First-principles data

[r2SCAN+U] CrRhO3 (R-3): average volume per atom = 10 Å³/atom
[r2SCAN+rVV10] In2SeS2 (Cc): bulk modulus B = 27 GPa
[r2SCAN] RbCa2Mo2ReO12 (C2/c): average volume per atom = 21 Å³/atom
[HSE06] Ba5Zn2(BO3)4F2 (C2/c): calculated minimum direct band gap = 5.55 eV, calculated band gap including spin-orbit coupling = 5.49 eV
[r2SCAN] α-CdP2: magnetic moment per atom = 0.0 Bohr magnetons per atom
[r2SCAN] ZrWMn (Imma), (121)-oriented surface: surface energy per unit area = 2.5 J m-2
[r2SCAN] InBO3 (P-62c): average volume per atom = 11 Å³/atom; vs experimental value: InBO3 (R-3c): volume = 10.36 Å³/atom (296 K, diffraction)
[HSE06] BaAu2O4 (Cmmm): calculated minimum direct band gap = 3.37 eV, calculated band gap including spin-orbit coupling = 3.04 eV
[r2SCAN+rVV10] TlMg3In5Te12 (I-4): modulus of rigidity (G) = 14 GPa, elastic modulus (E) = 36 GPa
[HSE06+D3] Li2HfBr6 (P-31m): calculated energy band gap = 3.9 eV
[r2SCAN] SrLaAlGeO6 (P4/nmm): calculated energy band gap = 4.1 eV
[r2SCAN+rVV10] Ba4Sb2Te (Pbam), (111)-oriented surface: valence band maximum below the vacuum level = 2.5 eV
[r2SCAN+rVV10] quartz-type AlAsO4: enthalpy of formation = -2.2 eV/atom; vs experimental value: formation enthalpy = -1431.1 kJ/mol, or -2.4721 eV/atom (298.15 K)
[r2SCAN] Mn5Ga2Si (I4/mmm): calculated density = 7.15 g/cm³, ΔE vs. competing phases = 47 meV/atom, energy of cohesion = 3.52 eV/atom, D(EF) = 0.45 per eV per atom
[DD-r2SCANH with spin-orbit coupling] Ba2Cu2ThS5 (C2/m): difference between the lowest direct and fundamental band gaps (E_dir − Eg) in DD-r2SCANH = 0.10 eV
[r2SCAN+rVV10] Ge(SO3)(SeO3) (P2_13): calculated density = 4.16 g/cm³, ΔE vs. competing phases = 68 meV/atom, energy of cohesion = 4.26 eV/atom
[r2SCAN] YbB4 (P4/mbm): enthalpy of formation = -0.6 eV/atom
[HSE06] Li4Mg9Ta2O16 (R-3m): calculated minimum direct band gap = 5.73 eV
[the study of adsorption in BEEF-vdW (on RPBE's structures)] AgMg8Cd7Te16 (Pm), (100)-oriented surface: standard deviation of the chlorine adsorption energy over the BEEF-vdW ensemble = 0.22 eV
[r2SCAN+U] Ca2Ru2O7 (Fd-3m): bulk modulus B = 167 GPa
[r2SCAN] Sr9Sn3O2 (P-3m1), (11-20) surface: surface energy per unit area = 0.6 J m-2
[r2SCAN+rVV10] LiVIr2 (Fm-3m), (331) surface: work function φ = 4.2 eV
[r2SCAN] Ca6Sc15Th2HfO32 (Pm): average volume per atom = 12 Å³/atom
[r2SCAN+U] V7(BO3)8 (P1): modulus of rigidity (G) = 84 GPa, elastic modulus (E) = 213 GPa